Simulation summary

At the PBE level, GaAlO₃ [Pm3̄m] shows an electronic density of states near the Fermi level (within about 0.2 eV) of 0.436 states/eV per atom.
At the PBE+rVV10L level, ScNi2 [Fd-3m] shows an electronic density of states near the Fermi level (within about 0.2 eV) of 0.769 states/eV per atom.
According to PBEsol, rock-salt YAs [Fm-3m] (at 4.5 GPa) has a theoretical band-gap energy of 0.00 eV.
According to r2SCAN, Mg₂Ga₂O₅ [P2₁/m] (remark: doubtful) has a directional harmonic mean hole mass ⟨1/m_h*⟩⁻¹ of 2.857 m₀.
At the MACE-MPA-0 (machine-learned potential) level, MnFeB2 [Pmc21] shows a shear modulus (VRH average) of 160.5 GPa, a Hill Young's modulus E_H of 378.6 GPa, a polycrystalline Poisson's ratio ν (Hill average) of 0.180, a longitudinal wave speed c_L in a polycrystal of 7.667 km s⁻¹, a polycrystalline transverse sound velocity of 4.791 km s⁻¹ and a Debye temperature derived from elastic moduli of 790.2 K.
At the PBEsol level, HgZn₂S₂Se [Imm2] shows a formation enthalpy of -0.55 eV atom⁻¹.
According to GFN1-xTB (tight binding), B₆N₅As [R32] (P = 1.5 GPa) has a mean atomic volume of 9.2 A^3/atom.
According to PBEsol, ordered InSb₀.₂₅As₀.₇₅ [P4̄3m] ((001) biaxial strain, ε_∥ = +3%, ε_⊥ = 0) has a lowest optical phonon frequency at Γ (imaginary shown as negative) of 49.68 1/cm.
At the PBE level, FeCoPt [I4mm] (remark: doubtful) shows an electronic density of states near the Fermi level (within about 0.2 eV) of 1.000 states/eV per atom.
At the HSE06 level, a sheet of PtPdSe2S2 (-0.8% biaxial strain in its plane) shows a CBM depth below vacuum of 4.01 eV.
At the LDA level, wurtzite InP (remark: without LO-TO splitting) shows a maximum zone-center phonon frequency (no LO-TO splitting) of 336 1/cm. In the lab, InP (zinc blende, F-43m) shows a highest zone-centre phonon of 302 cm⁻¹ (confocal micro-Raman).
According to WC, rock-salt MgSe [Fm-3m] (remark: doubtful: it includes the strain energy of another functional's geometry) has an E − E_WZ of -48.74 meV per atom.
At the PBE level, La₃AgSiS₇ [P6₃] ((0001) biaxial strain, ε = -1.5%) (remark: doubtful) shows an effective mass of electrons of 1.02 m₀.
According to SevenNet-0 (machine-learned potential), ScCu₂InO₄ [P312] (remark: without LO-TO splitting) has a maximum zone-center phonon frequency (no LO-TO splitting) of 706 1/cm.
At the SevenNet-l3i5 (machine-learned potential) level, HfTi₂Cr₂N₅ [R3m] shows a shear modulus (VRH average) of 39.09 GPa, a Hill Young's modulus E_H of 110.1 GPa, an elastic tensor component C11 of 272.1 GPa, an elastic tensor component C12 of 175.4 GPa, an elastic tensor component C13 of 154.1 GPa and an elastic tensor component C33 of 292.7 GPa.
At the PBE level, a sheet of SnBiGaSe4 (on the lattice of SnBiSbSe4) (remark: doubtful) shows a CBM depth below vacuum of 5.37 eV.